With r²SCAN+U, we obtain for Mn<sub>3</sub>Co<sub>2</sub>O<sub>9</sub> (P-1) a K<sub>0</sub> of 208 GPa. Calculations on Hf<sub>2</sub>YN<sub>3</sub> (P-3m1) with r2SCAN meta-GGA yield a K<sub>0</sub> of 240 GPa. Calculations on AlLa<sub>3</sub>Se<sub>6</sub> (Cmc2<sub>1</sub>) with r2SCAN meta-GGA yield a K<sub>0</sub> of 52 GPa. Calculations on ZrRhIr2PdAu (C2/m) with r2SCAN meta-GGA yield a K<sub>0</sub> of 224 GPa. With r2SCAN meta-GGA, we obtain for GaAlSb2 (P-4m2) a K<sub>0</sub> of 55 GPa. Calculations on MnSb2SiO6 (P-1) with r²SCAN+U yield a K<sub>0</sub> of 32 GPa. With r²SCAN+rVV10, we obtain for Na<sub>2</sub>SbAsO<sub>6</sub> (R3) a K<sub>0</sub> of 98 GPa. Calculations on RbCu3O4 (P4/mmm) with r²SCAN+U+rVV10 yield a K<sub>0</sub> of 60 GPa. Calculations on Co<sub>2</sub>SiP (P2<sub>1</sub>/c) with r2SCAN meta-GGA yield a K<sub>0</sub> of 211 GPa. Calculations on TaSc<sub>3</sub>C<sub>3</sub> (C2/m) with r²SCAN+rVV10 yield a K<sub>0</sub> of 151 GPa. With r2SCAN meta-GGA, we obtain for Al<sub>3</sub>Ir<sub>2</sub>Co (P4/mmm) a K<sub>0</sub> of 228 GPa. With r2SCAN meta-GGA, we obtain for AlF3 (Pnma) a K<sub>0</sub> of 65 GPa. When AlF3 (R-3c) is measured, the bulk modulus is 53.06 GPa (powder, 295 K, diamond-anvil X-ray diffraction).